Computed values

| Formula | Symmetry | System | measured | Theory | Remark | Result |
|---|---|---|---|---|---|---|
| tetragonal AuGaTe₂ | #122 | - | - | PBEsol | - | lowest zone-centre optic mode frequency (negative when imaginary) 25.13 1/cm |
| dehydroxylated pyrophyllite (Al2Si4O11) | P-1 | +2.25% biaxial strain in the (001) plane | - | GW (G0W0@PBEsol) | - | calculated E_gap 7.07 eV |
| tetragonal Sr₂Zn₃Al₅ | #115 | - | - | HSE06 | doubtful | average DOS within approximately ±0.2 eV of the Fermi level 0.271 states/eV per atom |
| orthorhombic SrYAgSSe₂ | #63 | - | - | PET-MAD-S 1.6+D3(BJ) (machine-learned potential) | - | average volume per atom 24.1 Å³/atom |
| tetragonal Ba₂AgAu₄Bi₃ | #115 | - | - | PBEsol | - | calculated E_gap 0.00 eV |
| vacancy-ordered double perovskite Cs2SnCl6 | Fm-3m | - | volume 30.77 Å³/atom (diffraction) | mBEEF | - | average volume per atom 33.5 Å³/atom |
| alpha-V₂O₅ | - | - | smallest direct gap 2.3 eV (powder, diffuse reflectance) | DD-RSH-CAM | - | calculated direct band gap 4.732 eV |
| rhombohedral Mg₂Pb₃S₃Se₂ | #166 | biaxially strained by -1% in the (101̄0) plane | - | MACE-MPA-0 (machine-learned potential) | without LO-TO splitting | highest-frequency Γ mode without LO–TO splitting 288 1/cm |
| Sc2AsPSe8 | P1 | on the lattice of Au2AsPSe8 | - | r2SCAN+D3(BJ) | without LO-TO splitting | highest-frequency Γ mode without LO–TO splitting 444 1/cm |
| rhombohedral Ba₂Pt₃ | #166 | - | - | MACE-MPA-0 (machine-learned potential) | - | bulk modulus 60 GPa |
| orthorhombic La₃SbBi₂ | #71 | - | - | r2SCAN | - | length of lattice vector a 4.686 Å; length of lattice vector b 6.629 Å; c-axis length 14.06 Å; crystal density 7.272 g/cm^3; mean nearest-neighbour distance 3.301 Å; Bi–neighbour distance averaged over the 6 closest atoms 3.323 Å |
| orthorhombic ordered FrBr₀.₇₅I₀.₂₅ | #65 | - | - | HSE06 | - | average volume per atom 55.1 Å³/atom |
| cubic CaZrF₆ | - | biaxially strained by +1.6% in the (001) plane | - | HSE06 | - | calculated direct band gap 9.137 eV |
| monoclinic Sr₂HgO₂Cl₂ | #12 | biaxially strained by +0.5% in the (001) plane | - | HSE06+BSE | - | Eb (lowest direct exciton) 1.405 eV; energy of the lowest optically active exciton 4.577 eV; refractive index at λ = 589 nm from the Bethe–Salpeter equation 1.973 |
| wurtzite ZnTe | P63mc | at 2 GPa | ZnTe (P63mc): band gap 2.3 eV (nanostructure, micro-photoluminescence of single nanowires at room temperature) | HSE06 | - | calculated direct band gap 2.448 eV |
| orthorhombic ordered In₀.₅Al₀.₅P₀.₅As₀.₅ | #25 | [001] axis strained uniaxially by -0.75% | - | M05 | - | calculated direct band gap 2.490 eV |
| trigonal MgSb₂C₂ | #164 | - | - | PET-OMat-S (machine-learned potential) | - | bulk modulus 31 GPa |
| orthorhombic ordered Hg₀.₇₅Zn₀.₂₅Te | #38 | at a pressure of 4 GPa | - | LDA | - | average volume per atom 30.0 Å³/atom |
| tetragonal Sc₃CoNiZn | #139 | - | - | LDA | doubtful: it includes the strain energy of another functional's geometry | mixing enthalpy with respect to P4/mmm Sc₃Co₂Zn and P4/mmm Sc₃Ni₂Zn 1.245 meV atom⁻¹ |
| tetragonal In₂SbTe | #123 | - | - | LDA | - | lowest zone-centre optic mode frequency (negative when imaginary) 28.02 1/cm |
| tetragonal InPO₄ | #141 | - | InPO4 (orthorhombic, Cmcm): band gap 4.5 eV | HSE03 | - | calculated E_gap 4.87 eV |
| rhombohedral Cs₃K₂AgSb₂ | #166 | biaxially strained by -4.5% in the (0001) plane | - | HSE06 | - | average volume per atom 39.4 Å³/atom |
| orthorhombic Y₂CuAgSn | #38 | at a pressure of 2 GPa | - | PBEsol | - | average DOS within approximately ±0.2 eV of the Fermi level 0.707 states/eV per atom |
| tetragonal WIr₂Ni | #139 | - | - | HISS | - | lowest zone-centre optic mode frequency (negative when imaginary) 121.2 1/cm |